Simulation summary

1. CuHgF₅ [P1̄]: LDA+U largest local magnetic moment (spin contribution) 0.985 μB
2. ordered Cd₀.₂Zn₀.₈S₀.₄Se₀.₆ [R3m]: GGA-PBEsol bulk modulus B0 66 GPa
3. RuNi₂Cu [P4/mmm], (110) surface plane, 7.3 Å film: BEEF-vdW (remark: doubtful) electronic density of states near the Fermi level (within about 0.2 eV) 1.382 states/eV per atom
4. Zr₂Ni₄ZnAl [P3̄m1]: DFT-LDA electronic density of states near the Fermi level (within about 0.2 eV) 0.693 states/eV per atom
5. ZrNb₂WN₄ [P3m1], (112̄0) surface plane, 7.4 Å film: optPBE-vdW workfunction 4.11 eV
6. CsCl-type TmCd: GGA-PBEsol lattice parameter along the a axis 3.696 Å, density 9.253 g/cc, average distance from each atom to its closest neighbor 3.201 Å, shortest interatomic distance 3.201 Å [expt.: a = 3.645 Å (diffraction)]
7. LaNiGe [P4/nmm]: GGA-PBEsol volume 20.1 Å3/atom
8. Sc₃Rh₂ [P3̄m1]: HSE electronic density of states near the Fermi level (within about 0.2 eV) 0.529 states/eV per atom
9. orthorhombic CuGeO3 [Pmma], B substituting for Ge, 1 in 8: rVV10 (remark: not the ground state) substitution energy -0.86 eV
10. CsCuF₃ [P4/mbm], (100) surface plane, 12.9 Å film: HSE (remark: doubtful: this k-mesh is coarse for a metal) IP 7.91 eV
11. InBiO₂ [R3̄m], (101̄0) surface plane, 8.7 Å film: HSE workfunction 3.68 eV
12. ordered Cd₀.₂₅Zn₀.₇₅S₀.₇₅Te₀.₂₅ [Imm2]: r²SCAN me* 0.17 m_e